Computed values

1. CrW4NbN6 [P-6m2, #187], spin-unpolarized: SCAN (remark: doubtful: it includes the strain energy of another functional's geometry) ΔE vs. ferromagnetic start -252.8 meV per Cr atom
2. InLaRb2Te4 [P2/m, #10]: r²SCAN bulk elastic modulus 27 GPa
3. SnH3Br [Cmc21, #36]: rVV10 (remark: without LO-TO splitting) highest optical phonon frequency at Γ 1910 1/cm
4. Ca3Al2O6 [I4/mmm]: LAK hole effective mass (harmonic mean over directions) 1.054 m_0
5. Ni3MnSe2S2 [Cmm2, #35]: SevenNet-l3i5 (machine-learned potential) Hill shear modulus 12.66 GPa, E_Hill 33.54 GPa, Poisson's ratio (Voigt–Reuss–Hill average) 0.325, longitudinal acoustic velocity (polycrystalline average) 3.024 km/s, transverse elastic wave velocity in the polycrystal 1.541 km/s, Debye temperature (elastic) 197.5 K
6. CoPt2Nb [P4/mmm, #123]: SevenNet-0 (machine-learned potential) frequency of the lowest Γ-point optical mode (negative values denote imaginary frequencies) 57.78 1/cm
7. Co8W3Ta [P-4m2, #115]: SevenNet-l3i5 (machine-learned potential) volume 12.3 Å³ per atom
8. BaSrAgSb [F-43m]: HLE17 calculated direct band gap 0.941 eV
9. AlHgZr2 [P4/mmm, #123]: rSCAN near-Fermi-level density of states (DOS, window half-width ≈ 0.2 eV) 0.697 states/eV per atom, average Fermi velocity 4.211 10⁵ m/s
10. Co4NbTa [P-3m1, #164]: PBEsol net magnetic moment μ 0.19 Bohr magnetons per atom
11. Heusler InAu2Ce: r²SCAN net magnetic moment μ 0.25 Bohr magnetons per atom
12. C2H6Cl2SSe [P21, #4]: r2SCAN+D3(BJ) calculated band gap 2.94 eV
13. ScNa2SbSe4 [P2/m, #10]: HSE06 (remark: doubtful: it includes the strain energy of another functional's geometry) enthalpy of formation -1.24 eV/atom
14. Zn2CdO3 [P3m1, #156]: PBEsol elastic stiffness c44 15.14 GPa, Poisson's ratio (Voigt–Reuss–Hill average) 0.405, longitudinal acoustic velocity (polycrystalline average) 5.102 km/s, transverse elastic wave velocity in the polycrystal 2.040 km/s, Debye temperature (elastic) 291.3 K
15. Mg3Cu4Al [I4/mmm]: PBEsol+D3(BJ) near-Fermi-level density of states (DOS, window half-width ≈ 0.2 eV) 0.240 states/eV per atom
16. ScAgSeS [R3m, #160]: PBEsol effective mass of electrons 1.33 m_0
17. Ca4S3 [R-3m, #166]: PET-OMat-S (machine-learned potential) (remark: without LO-TO splitting) highest optical phonon frequency at Γ 277 1/cm
18. InCr5V6 [Immm, #71]: r²SCAN (remark: doubtful: the average over energy may be far from the value at the Fermi level itself, and can even change the other way) near-Fermi-level density of states (DOS, window half-width ≈ 0.4 eV) 0.859 states/eV per atom
19. ZnSrBaP2 [Cmc21, #36]: GLLB-SC effective mass of electrons 0.35 m_0
20. ScNiC2 [Amm2]: PBEsol crystallographic density D_x 5.113 g/cc, mean nearest-neighbour (NN) spacing 1.770 Å, unit cell dimension a 3.229 Å, lattice parameter b 4.434 Å, cell parameter along the c axis 5.792 Å, average distance from the Ni site to its 4 nearest neighbors 1.907 Å
21. CuCaAsF [P4/nmm, #129], ε_[100] = -0.5%, uniaxial: HSE06 volume 16.6 Å³ per atom
22. NbBi2CaO6 [R3, #146]: SevenNet-l3i5 (machine-learned potential) bulk elastic modulus 58 GPa
23. RhAl (rhodium aluminide) [P213, #198]: PBEsol longitudinal acoustic velocity (polycrystalline average) 6.295 km/s, transverse elastic wave velocity in the polycrystal 3.351 km/s, Debye temperature (elastic) 466.5 K
24. Sn4WC5 [P3m1, #156]: rMS-RPBEl near-Fermi-level density of states (DOS, window half-width ≈ 0.2 eV) 0.253 states/eV per atom
25. SnPd5Mg [P4/mmm, #123]: PET-OMat-S (machine-learned potential) enthalpy of formation -0.48 eV/atom
26. NpI3 (neptunium(III) iodide) [P63/m, #176]: r²SCAN (remark: not the ground state; doubtful; without LO-TO splitting) highest optical phonon frequency at Γ 117 1/cm
27. pilsenite (Bi4Te3) [R-3m]: HSE06 volume 35.2 Å³ per atom; vs observed: volume = 34.22 Å³/atom (diffraction)
28. Al4PdNiMn2 [Pmmm, #47], under biaxial strain of +3% in the (001) plane: PBEsol volume 13.2 Å³ per atom
29. PtZr2HfSe8 [Pm, #6]: r2SCAN+D3(BJ) energy relative to the P2/m ordering -4.457 meV per atom
30. SnInSb [I4mm, #107]: r²SCAN elastic stiffness c13 10.27 GPa, elastic stiffness c33 41.41 GPa, elastic stiffness c44 3.59 GPa, Poisson's ratio (Voigt–Reuss–Hill average) 0.347, longitudinal acoustic velocity (polycrystalline average) 2.400 km/s, transverse elastic wave velocity in the polycrystal 1.161 km/s
31. Co3V [P63/mmc, #194], ε_biax = -3% in the (10-10) plane, all other strains zero: r2SCAN+rVV10 near-Fermi-level density of states (DOS, window half-width ≈ 0.4 eV) 0.732 states/eV per atom, E_strained − E_unstrained 43.89 meV per atom, direction-averaged in-plane stress σ_ip (positive for tension) -24.32 GPa
32. MgPb3S4 [P4/mmm, #123]: r²SCAN enthalpy of formation -0.85 eV/atom